Simulation summary

DFT-r2SCAN gives ZrTiZn2Si4 (P4mm, #99) a room-temperature resistivity of 42.7 μΩ cm.
DFT (LDA) gives YCuSe2 (C2/m, #12) a calculated band gap of 0.83 eV.
DFT-PBEsol predicts that Ta (Im-3m) (+4.5% shear strain between [110] and [001]) has a λe-ph of 1.036 and an electron mean free path (EMFP) at 300 K of 3.395 nm. When unstrained Ta (Im-3m) is measured, the electron–phonon coupling constant is 0.65 (empirical value).
DFT (LDA) gives K2GaScO4 (P2/m, #10) (remark: doubtful) a hole effective mass (harmonic mean over directions) of 1.014 mₑ.
GFN1-xTB (tight binding) gives B4AsP3 (P-43m, #215) a HV (empirical estimate) of 20.07 GPa, a longitudinal sound velocity vl (polycrystalline) of 9.697 km/s, a transverse wave speed cT in a polycrystalline solid of 6.097 km/s and a Debye temperature from elastic constants of 866.7 K.
DFT-PBEsol predicts that CaPd2Pt2Ag (Imm2, #44) (remark: without LO-TO splitting) has a maximum zone-center phonon frequency (no LO-TO splitting) of 282 cm⁻¹.
DFT-PBEsol gives BeCd3Te3Se (R3m, #160) a hole effective mass (harmonic mean over directions) of 0.324 mₑ, a modulus of rigidity (Hill average) of 18.30 GPa, a modulus of elasticity (Hill average) of 48.68 GPa, an ω_max(Γ) of the simulation cell of 418.6 cm⁻¹, a ΔH_mix relative to BeCd3Se4 (P-43m) and BeCd3Te4 (P-43m) of 11.84 meV/atom and a ν (Hill average) of 0.330.
DFT-HSE06 gives AcGaF6 (R-3m, #166) (at 12 GPa) a ΔV/V of -8.718 %.
DFT-PBEsol gives TaMo3CN (Cm, #8) a density of electronic states g(E) within roughly 0.2 eV on either side of the Fermi level of 0.549 states/eV per atom, a modulus of rigidity (Hill average) of 105.3 GPa, a modulus of elasticity (Hill average) of 282.1 GPa, an orientationally averaged unscreened plasma frequency of 4.903 eV, a ρ × λ (directional average) of 9.792 10⁻¹⁶ Ω m² and a ν (Hill average) of 0.340.
HSE06+D3(BJ) gives SiGeS3Se (P1, #1) a V/N of 24.8 Å^3/atom.
AM05 predicts that sodium nitrite (Imm2, #44) has a V/N of 13.7 Å^3/atom. Experiment gives NaNO2 (Imm2) a volume of 13.92 Å³/atom (diffraction).
DFT (LDA) gives SrCa2O3 (P-3m1) (at 3 GPa) a static dielectric constant ε0 of 15.3.
DFT-r2SCAN predicts that Ti2NbSi2 (P4/mbm, #127) ([110] axis strained uniaxially by -3%) has a density of electronic states g(E) within roughly 0.2 eV on either side of the Fermi level of 0.445 states/eV per atom, an E_strain of 12.85 meV/atom and a stress along the uniaxial loading direction (positive for tension) of -8.897 GPa.
rVV10 predicts that Cd2Al2Se3Te2 (P-3m1, #164) (remark: without LO-TO splitting) has a maximum zone-center phonon frequency (no LO-TO splitting) of 424 cm⁻¹.
DFT (LDA) gives aluminum selenide (Imm2, #44) a calculated band gap of 1.28 eV. When Al2Se3 (defect wurtzite, P63mc) is measured, the band gap is 3.1 eV (300 K).
HISS gives VRu (Cmmm, #65) a calculated band gap of 0.00 eV. Measurements on VRu (CsCl type, Pm-3m) find a band gap of 0 eV (a metal, no gap).